Simulation summary

1. MgZn₂O₃ in Cmc2₁, +0.8% [010] uniaxial strain: HSE06@PBE calculated smallest direct gap 3.063 eV; vs experiment: MgZn2O3 (alloy, P63mc): band gap 3.99 eV (film, optical transmission)
2. NaCl-type LuS: DFT (PBEsol) (remark: without LO-TO splitting) top optical phonon 293 cm-1
3. Y₂C₂IBr, 2D sheet, -1% uniaxial strain along the shortest lattice vector: DFT (PBE) (remark: doubtful) work function 4.57 eV
4. WRu₂N₃ in P6̄m2: PET-OMat-S (machine-learned potential) energy of formation 0.33 eV/atom
5. NbSi₃C₄ in P3m1: PET-MAD-S 1.6 (machine-learned potential) elastic constant C44 84.97 GPa, Poisson's ratio (Hill average) 0.244, longitudinal speed of sound in a polycrystal 9.559 km/s, transverse speed of sound in a polycrystal 5.562 km/s, elastic Debye temperature 818.8 K
6. SnPbSSe, 2D sheet, +0.75% equibiaxial in-plane strain: DFT (LDA) hole mass (harmonic mean over directions) 0.176 m_e, energy relative to the unstrained cell 1.123 meV/atom, mean in-plane stress, positive in tension 0.648 N/m
7. LiIrIn₂ in Fm3̄m: LDA+SOC volume 16.3 Å³/atom; vs experiment: volume 16.88 Å³/atom (diffraction)
8. Pb₂ZrTiO₆ in P4/mmm: DFT (PBEsol) calculated smallest direct gap 2.211 eV
9. Na₂Si₂O₅ in P4/mmm: DFT (r2SCAN) (remark: doubtful) hole mass (harmonic mean over directions) 1.166 m_e
10. CuMn₂BiSe₄ in Cm, +2% [010] uniaxial strain: DFT (LDA) net moment 0.00 μB/atom
11. AlGaPAs in Pmc2₁, at p = 2 GPa: DFT (PBEsol) lattice constant a 3.890 Å, lattice constant b 6.734 Å, lattice constant c 6.409 Å, density 4.008 g/cm³, mean distance to the nearest neighbour 2.368 Å, shortest distance from As to its first shell of neighbours 2.420 Å
12. 4H-SnS₂: PBE+D3(BJ) volume 22.6 Å³/atom
13. AlBN₂ in R3m: DFT (PBEsol) lattice constant a 2.849 Å, lattice constant c 14.04 Å, density 3.322 g/cm³, mean distance to the nearest neighbour 1.642 Å
14. zincblende CdS in F4̄3m: SCAN volume 25.3 Å³/atom; vs experiment: volume 24.81 Å³/atom (diffraction)
15. La3AgSiS7 in P63, -1.5% uniaxial strain along [0001]: DFT (r2SCAN) volume 22.9 Å³/atom; vs experiment: unstrained La3AgSiS7 (P63): volume 22.67 Å³/atom (293 K, diffraction)
16. PbCaSn₂O₆ in P4/mmm: TASK (remark: doubtful) hole mass (harmonic mean over directions) 1.691 m_e
17. NiRhAl₂ in P4/mmm: SevenNet-0 (machine-learned potential) elastic constant C44 54.31 GPa, Poisson's ratio (Hill average) 0.409, longitudinal speed of sound in a polycrystal 5.690 km/s, transverse speed of sound in a polycrystal 2.233 km/s, elastic Debye temperature 320.9 K
18. YNi₂B₂C in I4/mmm, under biaxial strain of -2% in the (001) plane: vdW-DF-cx calculated band gap 0.00 eV; vs experiment: unstrained YNi2B2C (I4/mmm): band gap 0 eV (a metal, no gap)
19. CuCrTe₂ in P4̄m2, -1% [100] uniaxial strain: DFT (PBEsol) net moment 0.75 μB/atom
20. Sc2InAl2N5 in R-3m: DFT (PBEsol) hole mass (harmonic mean over directions) 0.613 m_e, shear modulus (Hill average) 148.6 GPa, Young's modulus (Hill average) 364.1 GPa, elastic constant C11 434.1 GPa, elastic constant C12 128.3 GPa
21. CoAl₃ in P4/mmm: MACE-MPA-0 (machine-learned potential) lowest optical phonon at the zone centre (negative if imaginary) 104.1 cm⁻¹
22. InBSb₂ in P4̄m2, +1.5% [001] uniaxial strain: DFT (r2SCAN) energy relative to the unstrained cell 1.602 meV/atom, uniaxial stress, positive in tension 1.321 GPa
23. CaNiF₅ in C2/c: PBE+U volume 14.3 Å³/atom
24. Bi2InSbTe6, sheet, +2% biaxial strain in its plane: optB88-vdW (remark: doubtful) electron affinity 4.75 eV